DFT results

Formula	Space group	System	Theory	Remark	Result	expt.
AgRbCsSbCl6	#216	-	DFT-r2SCAN	-	computed band gap Eg 1.59 eV	-
Fe11ReHo	#44	-	DFT-PBE	-	volume per atom 12.8 Å^3/atom	-
Al3AsSb2	#119	-	DFT (LDA)	-	volume per atom 26.6 Å^3/atom	-
stishovite (silicon(IV) oxide)	-	under an applied pressure of 5 GPa	revPBE+D3(BJ)	without LO-TO splitting	top zone-centre optical mode 955 cm-1	SiO2 (rutile (stishovite), P42/mnm) at ambient pressure: highest zone-centre phonon = 967 cm⁻¹ (Raman scattering)
TiPdSi2	Pmn21	+2% uniaxial strain along [100]	DFT-PBE	-	average DOS within approximately ±0.2 eV of the Fermi level 0.447 states/eV per atom; energy relative to the unstrained structure 2.230 meV atom⁻¹; applied uniaxial stress (σ > 0 for tension) 2.412 GPa	-
GaAlCs2S4	#5	+2.4% biaxial strain parallel to (001)	rev-vdW-DF2	-	volume per atom 32.1 Å^3/atom	-
Mo4S3Se3Te2	#6	-	PBE+D3(BJ)	-	computed direct band gap 1.024 eV	-
ReSSe	#164	-	PBE+D3(BJ)	-	bulk modulus B 54 GPa	-
B32 lithium aluminide	-	biaxially strained by +1.5% in the (001) plane, cell otherwise fixed	revPBE	without LO-TO splitting	top zone-centre optical mode 369 cm-1	-
LaLuO3 (lanthanum lutetium oxide)	#194	-	MACE-MPA-0 (machine-learned potential)	without LO-TO splitting	top zone-centre optical mode 576 cm-1	-
ordered Ge0.75Si0.25O2	#10	+1.6% strain applied along the [001] axis	DFT-PBE	-	volume per atom 9.4 Å^3/atom	-
cubic perovskite caesium cadmium fluoride	#221	+1% biaxial strain parallel to (001)	PET-OMat-S (machine-learned potential)	-	volume per atom 19.2 Å^3/atom	-
MoNb2ZrN4	#10	-	MACE-MPA-0 (machine-learned potential)	without LO-TO splitting	top zone-centre optical mode 505 cm-1	-
MnTiSr2O6	#123	-	DFT-PBEsol	not the ground state; doubtful	average DOS within approximately ±0.2 eV of the Fermi level 0.100 states/eV per atom; spin polarisation near the Fermi level 97.93 %	-
SnPbSc2O6	#148	-	LAK	-	computed band gap Eg 3.91 eV	-
MnAuCs2Cl6	#164	under an applied pressure of 8 GPa	DFT-PBEsol	-	average DOS within approximately ±0.2 eV of the Fermi level 0.318 states/eV per atom; spin polarisation near the Fermi level 70.99 %; largest atomic spin magnetic moment 4.036 μB	-
VNiP	F-43m	+2.4% shear strain between [001] and [110]	DFT-PBE	-	average DOS within approximately ±0.2 eV of the Fermi level 0.852 states/eV per atom; mean carrier speed at the Fermi energy 1.799 10⁵ m/s; spin polarisation near the Fermi level 57.76 %; largest atomic spin magnetic moment 1.503 μB	-
Lu2CuNaO4	#119	-	DFT-PBEsol	-	lowest zone-centre optic mode frequency (negative when imaginary) 74.92 cm-1	-
AsInS2Te	#44	-	DFT-r2SCAN	-	volume per atom 30.3 Å^3/atom	-
Cs2NaCoF6	R-3m	+0.5% biaxial strain in the (0001) plane	SevenNet-l3i5 (machine-learned potential)	-	energy relative to the unstrained structure 0.173 meV atom⁻¹; average in-plane stress (σxx + σyy)/2 (tensile > 0) 0.315 GPa	-
VSr3LiO6	#167	-	DFT-r2SCAN	-	largest atomic spin magnetic moment 0.000 μB	-
HfSi3O8	#42	-	DFT-PBE	-	computed direct band gap 4.797 eV	-
IrCoAl2	Fm-3m	-	PET-OMat-S (machine-learned potential)	-	bulk modulus B 200 GPa	-
Zn3Cd3SSe5	#156	-	optB88-vdW	-	volume per atom 26.2 Å^3/atom	-
ordered LiBr0.75Cl0.25	#221	[001]–[110] shear strain: +1.12%	DFT-PBEsol	-	orientationally averaged effective hole mass (harmonic average) 0.937 m_0; energy relative to the unstrained structure 0.157 meV atom⁻¹; shearing stress 0.233 GPa	-
Pb2FeTaO6 (lead ferrotantalate)	#123	-	DFT-PBE	-	lattice constant a 3.988 Å; c-axis length 8.247 Å; mass density 9.462 g/cm^3; mean nearest-neighbour (NN) spacing 2.132 Å; d_min(O–first shell) 1.994 Å; longest O–X distance (X = first-shell neighbor) 2.125 Å	-
brizziite (sodium metaantimonate)	-	-	DFT-PBEsol	-	computed direct band gap 2.748 eV	band gap = 3.6 eV (ilmenite)
HfGeTi2O8	#89	under an applied pressure of 15 GPa	PET-OMat-S (machine-learned potential)	-	volume per atom 9.5 Å^3/atom	-
ZrAl4C4	#164	-1% strain applied along the [1-100] axis	PET-MAD-S 1.6 (machine-learned potential)	-	energy relative to the unstrained structure 1.154 meV atom⁻¹; applied uniaxial stress (σ > 0 for tension) -3.106 GPa	-
Sn3GeSi2N8	Pm	+1.5% biaxial strain in the (010) plane	DFT-PBEsol	-	lattice constant a 8.371 Å; lattice parameter b 3.159 Å; c-axis length 8.428 Å; mass density 5.072 g/cm^3; mean nearest-neighbour (NN) spacing 1.852 Å; d_min(N–first shell) 1.749 Å	-
CuNaI2	#123	-	DFT (LDA)	-	bulk modulus B 39 GPa	-
MnFe3Pd4	I4/mmm	-	PET-OMat-S (machine-learned potential)	-	formation enthalpy -0.07 eV/atom	-